DFT results

Calculations on the (100) ordered MnCoNiSn0.5Ge0.5 surface [Amm2, #38] with r²SCAN yield a surface energy γ of 1.52 J m⁻².
With r2SCAN+rVV10, we obtain for cubic O3PbTi [Pm-3m, #221] a heat of formation of -2.58 eV per atom. In the lab, O3PbTi (macedonite, P4mm) shows a formation enthalpy of -1198.7 kJ/mol (298.15 K).
With r2SCAN+D4, we obtain for monoclinic As2Se3 [P2_1/c, #14] a heat of formation of -0.11 eV per atom. As measured, it has a formation enthalpy of -86.11 kJ/mol, or -0.1785 eV/atom (powder, 298.15 K, fluorine combustion calorimetry).
With PBEsol, we obtain for In27As26I [F-43m] an incompressibility of 52 GPa.
Calculations on the (001) La2O5 surface [C2/m, #12] with r²SCAN yield an IP of 6.31 eV.
Calculations on N6Pb2Sc5Zr2 [P6_3/mmc, #194] with r2SCAN+rVV10 yield a shear modulus of 96 GPa and a Young's modulus of elasticity of 232 GPa.
With r²SCAN, we obtain for PtInSn [F-43m] a net magnetic moment μ of 0.00 μB per atom.
Calculations on La5Mg [P4/mmm, #123] with r²SCAN yield a max. atomic moment of 0.30 μB, a μ0M of 0.00 T and a magnitude of the spin polarisation of the Fermi-level density of states of 0.00 %.
Calculations on GaInO4Zn [P2/m, #10] with r²SCAN yield a shear modulus of 63 GPa and a Young's modulus of elasticity of 168 GPa.
With HSE06+D3, we obtain for I8RuZn3 [P6_3mc, #186] a computed energy band gap of 2.48 eV.
Calculations on the (001) CaIrSi surface [P4/nmm, #129] with r²SCAN yield an electron work function of 2.47 eV.
With r²SCAN, we obtain for La2NiSi [P2_1/m, #11] an incompressibility of 62 GPa.